Computed values

Within HSE06@PBE, Mo1 S4 W1 [P-3m1] (+1% (0001) biaxial strain, out-of-plane dimension fixed) is found to have a calculated band gap of 1.28 eV. Experiment gives unstrained Mo1 S4 W1 (alloy, P63/mmc) a band gap of 1.4 eV (photoluminescence at ambient conditions).
Within SevenNet-0 (machine-learned potential), Ba2 Ca1 Hf3 O9 [P-3m1] is found to have a stiffness matrix element C44 of 89.51 GPa, a Voigt-Reuss-Hill Poisson ratio ν_VRH of 0.271, a longitudinal wave speed cL in a polycrystal of 6.112 km/s, an isotropic aggregate VS of 3.426 km/s and an elastic Debye temperature θD of 465.5 K.
Within DFT (r2SCAN), In3GaSbAs3 [Pmm2] is found to have an average volume per atom of 28.6 Å³/atom.
InGa2AlO6 [Cm] (at 9 GPa) was studied in DFT-PBE, where its maximum first-shell O–neighbour separation r_max equals 2.310 Å and its dilatation ΔV/V equals -9.645 %.
Within WC, Mo4CoPtNi2 [P4/mmm] (on the lattice of Fe4CoPtNi2) is found to have a D(E) averaged from about 0.2 eV below to about 0.2 eV above EF of 0.808 states/eV per atom.
Within DFT-PBEsol, Ba2TiSnO6 [Fm-3m] (at 6 GPa) is found to have a calculated band gap of 3.21 eV.
Within DFT-PBE, Fe1 N1 S2 Sr1 [P4/mmm] is found to have a D(E) averaged from about 0.2 eV below to about 0.2 eV above EF of 0.760 states/eV per atom, a degree of spin polarisation around EF of -58.54 % and a largest atomic spin magnetic moment of 1.613 μ_B.
orthorhombic Mo2C was studied in MACE-MPA-0 (machine-learned potential), where its average volume per atom equals 12.4 Å³/atom.